With PET-OMat-S (machine-learned potential), we obtain for GeNi3PdSi3 (#6) (-0.75% (100) biaxial strain) a V/N of 13.2 Å3/atom.

Calculations on AgAu5 (#10) (+2.4% (001) biaxial strain) with EAM (force field) yield a strain energy of 10.33 meV per atom and an average in-plane stress (tensile positive) of 3.790 GPa.

Calculations on GeSi (#53) with Tersoff (force field) (remark: without LO-TO splitting) yield an ω_max(Γ) of 518 cm^-1. Experiment gives Si0.5Ge0.5 (diamond-type random alloy, Fd-3m) a highest zone-centre phonon of 490 cm⁻¹ (film, 300 K, Raman scattering).

Calculations on AlB2P3 (#156) with LDA yield a DOS within ~0.4 eV of E_F of 0.177 states/eV per atom.